First-principles data

Crystal	Space group	System	Functional	Atomic volume [Å³/atom]	lab value
purple plague (AuAl2)	Fm-3m	at 10 GPa	DFT-r2SCAN	16.8	AuAl2 (Fm-3m) at ambient pressure: volume = 18.00 Å³/atom (diffraction)
NiAs-type SnCu	-	ε_[0001] = +1%, uniaxial	DFT (LDA)	17.8	unstrained SnCu (P63/mmc): volume = 19.33 Å³/atom (diffraction)
Mg8SiGe3	Pm-3m	-	DFT-PBEsol	21.4	-
antiperovskite Ca3NSb	-	-	LAK	23.3	volume = 22.87 Å³/atom (diffraction)
ScAlN2	R-3m	+0.8% equibiaxial strain in (0001)	DFT-PBEsol	9.9	-
CdZnSe2	R3m	-	DFT-r2SCAN	25.7	-
CsRb2I3	P-3m1	-	DFT-PBEsol	43.0	-
GaSb	-	-	DFT-PBEsol	28.5	-